Calculated properties

formula & space group & case & experiment & method & remark & result \\
\hline
C$_{12}$H$_{12}$Se$_{4}$ & C2/m, no. 12 & pressure: 4.5 GPa & - & rVV10 & - & computed E$_{g}$ (direct) 1.244 eV \\
CF$_{4}$ phase II & - & pressure: 4 GPa & - & r2SCAN+D4 & - & computed E$_{g}$ (direct) 11.19 eV \\
AgPS & Pnma & at 1 GPa & - & HSE06 & - & computed E$_{g}$ (direct) 1.064 eV \\
Ag$_{3}$GeF$_{7}$ & R3m, no. 160 & uniaxial strain ∥ [11$\bar{2}$0]: -3% & - & HSE06 & - & computed E$_{g}$ (direct) 2.694 eV \\
tetragonal CaWO$_{4}$ & - & shear strain of +2.25% between the [110] and [001] directions & - & r2SCAN & - & computed E$_{g}$ (direct) 4.487 eV \\
Si$_{6}$H$_{14}$O$_{5}$ & C2, no. 5 & pressure: 3 GPa & - & rVV10 & - & computed E$_{g}$ (direct) 3.498 eV \\
SiCl$_{3}$ & R$\bar{3}$, no. 148 & - & - & rev-vdW-DF2 & - & computed E$_{g}$ (direct) 5.012 eV \\
HfO$_{2}$ & P4$_{2}$/nmc, no. 137 & shear strain of +4.5% between the [001] and [110] directions & unstrained HfO2 (monoclinic, P21/c): smallest direct gap 5.61 eV (powder, 300 K, diffuse reflectance) & r2SCAN0 & - & computed E$_{g}$ (direct) 7.629 eV \\
Lu$_{2}$Se$_{3}$ & R$\bar{3}$, no. 148 & at the lattice parameters of Sc$_{2}$Se$_{3}$ & - & HSE06 & - & computed E$_{g}$ (direct) 2.635 eV \\
In$_{2}$Si$_{2}$O$_{7}$ & P2$_{1}$/c, no. 14 & - & - & DD-r2SCANH & - & computed E$_{g}$ (direct) 6.236 eV \\
HgGaCl4 & P-1 & -2.4% uniaxial strain along [100] & - & DD-PBE0 & - & computed E$_{g}$ (direct) 5.199 eV \\
ordered Ga$_{0.8}$Al$_{0.2}$As & I$\bar{4}$, no. 82 & (001)-plane biaxial strain: +1.5% & Ga0.8Al0.2As (alloy, F-43m): band gap 1.7 eV (film, host layers of quantum well solar cell) & HSE06@PBE & - & computed E$_{g}$ (direct) 1.278 eV \\
Cd$_{2}$Hg$_{5}$S$_{7}$ & R3m, no. 160 & - & - & HSE06 & - & computed E$_{g}$ (direct) 0.759 eV \\
La$_{2}$STeH$_{2}$ & P$\bar{3}$m1, no. 164 & uniaxial strain ∥ [1$\bar{1}$00]: +1% & - & HSE06 & - & computed E$_{g}$ (direct) 2.502 eV; reciprocal of the direction-averaged inverse hole effective mass 0.665 mₑ; E(ε) − E(0) 0.724 meV/atom; uniaxial stress σ (positive in tension) 1.211 GPa \\
AlBiS & C2/m, no. 12 & at the lattice parameters of InBiS & - & r2SCAN+D3(BJ) & - & computed E$_{g}$ (direct) 1.195 eV \\
scheelite-type YVO$_{4}$ & - & pressure: 6 GPa & YVO4 (I41/amd) at ambient pressure: band gap 3.8 eV & PBEsol & - & computed E$_{g}$ (direct) 2.736 eV \\
C26H10F2N4S2 & P-1 & - & - & r2SCAN+D3(BJ) & doubtful: the cell isn't fully relaxed & computed E$_{g}$ (direct) 0.539 eV \\
C$_{10}$H$_{10}$Cl$_{2}$CdN$_{6}$O$_{2}$ & P$\bar{1}$, no. 2 & - & - & HSE06+D3(BJ) & - & computed E$_{g}$ (direct) 3.867 eV \\
Ca$_{2}$OSe & P4/nmm, no. 129 & - & - & HSE03 & - & computed E$_{g}$ (direct) 3.324 eV \\
Na3GaI4 & I4/mmm & - & - & LDA & - & computed E$_{g}$ (direct) 2.080 eV \\
AgNCO & R3m & on the lattice of NaNCO & - & DD-RSH-CAM & - & computed E$_{g}$ (direct) 5.221 eV \\
SbNS$_{2}$Cl$_{6}$ & Immm, no. 71 & pressure: 8 GPa & - & r2SCAN & - & computed E$_{g}$ (direct) 1.432 eV \\
ordered In$_{0.5}$Ga$_{0.5}$P & P3m1, no. 156 & (0001)-plane biaxial strain: -3% & unstrained In0.5Ga0.5P (alloy, F-43m): band gap 1.9 eV (298 K, direct, disordered, lattice-matched to GaAs, spectroscopic ellipsometry) & r2SCAN-L & - & computed E$_{g}$ (direct) 0.992 eV \\
C$_{6}$N$_{6}$Te$_{3}$ & P2$_{1}$/m, no. 11 & - & - & vdW-DF3-opt1 & doubtful & computed E$_{g}$ (direct) 0.427 eV \\
SnGeS$_{3}$ & - & sheet & - & HSE06@PBE & - & computed E$_{g}$ (direct) 2.857 eV \\
Sc$_{2}$S$_{2}$Se & R$\bar{3}$m, no. 166 & - & - & LDA (VWN) & - & computed E$_{g}$ (direct) 2.060 eV \\
C$_{4}$H$_{11}$NO$_{2}$ & P2$_{1}$/c, no. 14 & pressure: 1.5 GPa & - & HSE06+D3(BJ) & - & computed E$_{g}$ (direct) 7.051 eV; reciprocal of the direction-averaged inverse hole effective mass 1.374 mₑ \\
CH3F2NOS & P-1 & - & - & HSE06+D3(BJ) & - & computed E$_{g}$ (direct) 6.801 eV \\
Si$_{2}$H$_{7}$NS & Cc, no. 9 & (001)-plane biaxial strain: +1.5% & - & HSE06 & - & computed E$_{g}$ (direct) 4.091 eV \\
AsInO3 & Pnma & - & - & HSE06 & - & computed E$_{g}$ (direct) 3.471 eV \\
ScZn$_{3}$AlO$_{6}$ & R3m, no. 160 & pressure: 3 GPa & - & AM05 & - & computed E$_{g}$ (direct) 2.170 eV \\
tetragonal scheelite BiVO4 & I41/a & - & - & HSE06 & - & computed E$_{g}$ (direct) 3.489 eV; reciprocal of the direction-averaged inverse hole effective mass 1.102 mₑ \\